{"compound": "wurtzite AlN", "space_group": "#186", "system": "Ta at an interstitial site", "method": "DD-RSH-CAM", "remark": "a lower state may be missing; the guest may have taken a host atom's site; spin-orbit coupling matters here, and is left out; less sure for a partly filled d or f shell; a charge may not be stable; this method missed its lab check", "transition level above valence band (+4/+3) [eV]": 2.19, "transition level below conduction band (+4/+3) [eV]": 4.21}
{"compound": "gaseous V(iPr)Cl3", "system": "name: trichloro(isopropyl)vanadium", "method": "binary-encounter-Bethe (BEB) theory on Hartree-Fock orbitals with an ωB97M-V threshold", "remark": "not checked against measurements; Hartree-Fock's electronic state may differ from DFT's", "peak total electron-impact ionization cross section [Å²]": 20.2, "electron energy at the peak of the ionization cross section [eV]": 74}
{"compound": "protolytic elimination of HCl from WOCl₄ + H₂O₂ to form WO(OOH)Cl₃ in the gas phase", "method": "PW6B95-D3(BJ)//ωB97X-D3(BJ)", "remark": "the same calculation in ωB97M-V missed its lab check on activation energies", "activation enthalpy at 298 K (from separated reactants, singlet path) [kJ/mol]": 22.4}
{"compound": "β-Si₃N₄", "system": "B–H complex (B_Si–Hᵢ), charge 0, C1 symmetry, atom: the defect's H, with 1 N as neighbours", "method": "r²SCAN", "distance H···N (to the nearest acceptor that the N-H faces) [Å]": 2.01, "distance N···N (to the nearest acceptor that the N-H faces) [Å]": 2.83, "angle N-H···N (to the nearest acceptor that the N-H faces) [degrees]": 137}
{"compound": "amorphous InZnO_x (In/Zn = 1/3)", "system": "Zn atom (neighbours O at 1.98, 2.00, 2.03 and 2.06 Å; nearest metal Zn at 2.81 Å; 2.42 Å from the defect) at interstitial H (charge +1; as a hydroxyl; nearest metals Zn at 2.4 Å, Zn at 2.4 Å, Zn at 2.4 Å, In at 2.5 Å and In at 2.7 Å)", "method": "r2SCAN ΔSCF", "remark": "not checked against measurements; a learned potential made the glass; without the cell's charged background, about 0.2 eV higher per unit of positive charge", "core-level Zn 2p binding-energy shift (relative to its element's mean in the defect-free film) [eV]": 0.19}
{"compound": "cation-codoped polar orthorhombic HfO₂ containing Y (6.25% of cation sites) and Nb (6.25% of cation sites)", "system": "σ = 0, single SQS configuration, Hf₂₈Y₂Nb₂O₆₄", "method": "PBEsol", "remark": "not checked against measurements", "lattice constant a [Å]": 5.236, "lattice constant b [Å]": 5.029, "lattice constant c [Å]": 5.053}
{"compound": "adsorbed CHCHCHCO on Ru(0001)", "method": "rev-vdW-DF2", "net Bader charge on the adsorbate [e]": -0.99, "work function change on adsorption (one adsorbate per 1.02 nm²) [eV]": -0.38, "highest harmonic wavenumber of the adsorbate [cm-1]": 3060}
{"compound": "Li3Au", "space_group": "Fm-3m", "method": "PBEsol", "remark": "the lattice has imaginary phonons at 295 K in one or more functionals", "lattice constant a [Å]": 6.218, "experimental value": "a = 6.302 Å (diffraction)"}
{"compound": "amorphous oxide with a metal composition of In:Ga:Zn = 4:2:3", "system": "Ga atom (bonded to 4 O; 2.66 Å from the defect) at interstitial H (charge -1; as a hydroxyl; nearest metals Zn at 2.7 Å, Ga at 2.7 Å, Zn at 2.7 Å, In at 2.8 Å and In at 3.0 Å)", "method": "r²SCAN", "remark": "not checked against measurements; a learned potential made the glass; metals trap two of the electrons, and in HSE06 such forms are almost never as stable as charge +1; includes a lasting rearrangement of the glass; without the cell's charged background, about 0.2 eV higher per unit of positive charge; with the core hole its sign may differ", "initial-state Ga 1s binding-energy shift (relative to its element's mean in the defect-free film) [eV]": 0.25, "initial-state Ga 1s binding-energy shift (relative to the same atom without the defect) [eV]": 0.15}
{"compound": "O vacancy in the vicinity of the a-InGaZnO₄/a-SiO₂ interface", "system": "z = 3.0 Å into a-SiO₂ (z = 0 at interface 2), bonding neighbors: 2 Si", "method": "TASK", "remark": "one site in one model; one charge is only metastable; not converged with the cell's size; the same calculation in HSE06 missed its lab check", "transition level above valence band of amorphous InGaZnO4 (+2/+1) [eV]": 4.88, "transition level above valence band of amorphous InGaZnO4 (+2/0) [eV]": 3.32}
{"compound": "wurtzite CdS", "space_group": "P63mc", "system": "C on S's site, with the pure elements as reservoirs", "method": "HSE06", "remark": "not checked against measurements", "formation energy with Fermi level at valence band top (charge -2) [eV]": 9.97}
{"compound": "amorphous Al₂O₃ with 7.2 OH per 100 Å² of surface", "system": "reaction [C5HF6O2]* + Mo(CO)6 → [C5HF6O2]Mo(CO)5* + CO at a full inhibitor layer of hexafluoroacetylacetone (enol) (bound by Hhfac + OH* → C5HO2F6* + H2O; 2.7 per nm²), 1.11 nm² supercell", "method": "HSE06-D3(BJ)//r2SCAN+rVV10", "remark": "not checked against measurements; from a constrained structure, not a true saddle; one patch of a glass that a learned potential made; the slab has a lower form", "transition-state energy (relative to the separated reactants) [eV]": 1.52, "activation barrier (from the adsorbed state) [eV]": 1.96}
{"compound": "Ta", "space_group": "Im-3m", "system": "W migration by the vacancy mechanism, on Ta's site, paired with a vacancy of Ta", "method": "PBEsol on r2SCAN geometries", "remark": "the same calculation in r2SCAN missed its lab check on differences between solutes", "activation energy of diffusion with equilibrium vacancies [eV]": 4.69, "activation energy of diffusion at a fixed vacancy concentration [eV]": 1.42}
{"compound": "interstitial C at the Σ17 (1 5̄ 5)/(7̄ 1̄ 1) asymmetric grain boundary (61.9°) in fluorite CoSi₂", "system": "site at rank 2 of 107 in descending stability according to a machine-learned interatomic potential, solute atoms per area 0.99 nm⁻²", "method": "r²SCAN", "remark": "not checked against measurements; may depend on the cell's size", "segregation energy from its most stable site in bulk CoSi2 (negative if bound) [eV]": -1.12}
{"compound": "cobalt-doped Hf₀.₅Zr₀.₅O₂ in the polar Pca2_1 phase, Co on 3.12% of cation sites with compensating V_O on 1.56% of O sites", "system": "0 GPa, one Zr₁₆Hf₁₅CoO₆₃ quasirandom supercell, lowest of the unconstrained ferroelectric switching paths found, 32 formula units", "method": "HSE06 on r2SCAN+rVV10 geometries", "calculated band gap (at the transition state) [eV]": 4.65}
{"compound": "low-density amorphous InGaZnO₄ (5.24 g/cm³)", "system": "O atom (neighbours Zn at 1.94 Å (which has 4 O), Zn at 2.05 Å (4 O), In at 2.11 Å (4 O), In at 2.41 Å (6 O)), pristine, quenched model 4, 1 eV broadening, energies calibrated against the measured ZnO peak", "method": "r2SCAN with half a core hole", "remark": "such values missed their lab check; a learned potential made the glass", "onset of the O K-edge absorption (where the cross-section reaches 0.25 Mb) [eV]": 531.41, "centroid of the O K-edge absorption (over 528 to 548 eV) [eV]": 538.28, "peak energy of the O K-edge absorption (1st of 2 peaks) [eV]": 536.6, "peak energy of the O K-edge absorption (2nd of 2 peaks) [eV]": 542.9}